{"compound": "GeAs2O4F2", "space_group": "#15", "method": "GGA-PBE", "density [g/cm³]": 3.03, "energy above competing phases [meV/atom]": -13}
{"compound": "Ag3Al2Te4I", "space_group": "#119", "method": "r²SCANh", "calculated least direct gap [eV]": 1.61, "density [g/cm³]": 5.35}
{"compound": "PaAsTe", "space_group": "#129", "method": "r²SCAN", "density [g/cm³]": 9.23, "energy above competing phases [meV/atom]": 35, "cohesive energy [eV/atom]": 4.86, "states at Fermi level [per eV per atom]": 0.73}
{"compound": "RbLiS", "space_group": "P4/nmm", "method": "derived from G0W0 with the Bethe-Salpeter equation (from r²SCAN)", "calculated mismatch between the optical gap and 3.1 eV [eV]": 1.32}
{"compound": "LaHgCd", "space_group": "#194", "method": "r²SCAN+rVV10", "remark": "the magnetic order is undecided", "largest atomic moment [μB]": 0.13, "magnetisation [T]": 0.04, "size of the spin polarisation at Fermi level [%]": 22, "lead of parallel spins over the best other order [meV per magnetic atom]": 4}
{"compound": "SrO3", "space_group": "#41", "method": "r²SCAN", "magnetic moment [μB/atom]": 0.00}
{"compound": "NpNiGa5", "space_group": "#123", "method": "r²SCAN", "volume [Å³/atom]": 17.3}
{"compound": "Cs2AgScI6", "space_group": "#225", "method": "r²SCAN+rVV10", "density [g/cm³]": 4.86, "cohesive energy [eV/atom]": 3.13}
{"compound": "La3ZnAlS7", "space_group": "#173", "method": "HSE", "volume [Å³/atom]": 23.2}
{"compound": "VMoC2", "space_group": "#166", "method": "GGA-PBE", "formation energy [eV/atom]": -0.14}
{"compound": "gypsum (CaSO4·2H2O)", "expt.": "formation enthalpy -2023 kJ/mol for CaH4SO6, or -1.747 eV per atom (at 298 K)", "method": "r²SCAN+D3", "formation energy [eV/atom]": -1.75}
{"compound": "NiAs-type MgTe", "space_group": "P63/mmc", "method": "HSE", "magnetic moment [μB/atom]": 0.00}
{"compound": "ZrCoB4", "space_group": "#65", "system": "non-spin-polarized", "method": "r²SCAN", "bulk modulus [GPa]": 263}
{"compound": "Y2Co3Ni", "space_group": "#15", "method": "r²SCAN", "formation energy [eV/atom]": -0.15}
{"compound": "CaCuScTe3", "space_group": "#63", "method": "r²SCAN+rVV10", "magnetic moment [μB/atom]": 0.00}
{"compound": "Hg3AsSeI", "space_group": "P3", "method": "r²SCAN+rVV10", "density [g/cm³]": 7.98, "cohesive energy [eV/atom]": 1.75}